crystal  symmetry  case  method  result  measured
LiGaSnSe4  I-4  -  r²SCAN+rVV10  volume 26.1 Å³ per atom  -
Bi4Te3Se3  Pmn21  no spin  r²SCAN+rVV10  volume 31.9 Å³ per atom  -
Ba2CrOsO6  Fm-3m, cubic  -  r²SCAN+U  density 8.00 g/cm³  -
LaVF6  R-3, rhombohedral  -  r²SCAN+rVV10  volume 11.7 Å³ per atom  -
Na2MnIrO6  R3  transition: Néel  r²SCAN linear response, mean field  mean-field Néel temperature by linear response 529 K  -
Sr2TiGeO6  Fm-3m, cubic  -  GW (G0W0@r²SCAN)  theoretical band gap 4.84 eV  -
Rb4V2O7  C2/m, monoclinic  -  DFT (r2SCAN)  net moment 0.00 μB per atom  -
LiCo2O4  C2/c  -  r²SCAN+U+rVV10  net moment 0.00 μB per atom  -
defect chalcopyrite HgIn2Te4  -  -  a fit to the RPA's screening (on r²SCAN's bands)  inverse range of the screening 1.14 Å⁻¹  -
Cs2Tl5Br7  R-3m  -  r²SCAN+rVV10  net moment 0.00 μB per atom  -
K4VBr6  Im-3m, cubic  -  r²SCAN+U+rVV10  density 2.95 g/cm³; energy above competing phases 52 meV/atom  -
Cs4NiO5  P-1, triclinic  -  r²SCAN+U  volume 24.6 Å³ per atom  -
LaBiNi2O6  R3, rhombohedral  -  r²SCAN+U  net moment 0.00 μB per atom  -
BaPtSi  I41md  -  DFT-PBE  energy of formation -0.77 eV per atom  -
Na2CoTcO4  P2/m, monoclinic  -  r²SCAN+U  largest atomic moment 2.59 μB; magnetisation 0.00 T; lead of parallel spins over the best other order -26 meV per magnetic atom  -
LaSn3  P63/mmc  -  DFT-PBE  energy of formation -0.52 eV per atom  LaSn3 (Pm-3m): formation enthalpy = -243 kJ/mol (give or take 0.021, by direct calorimetry)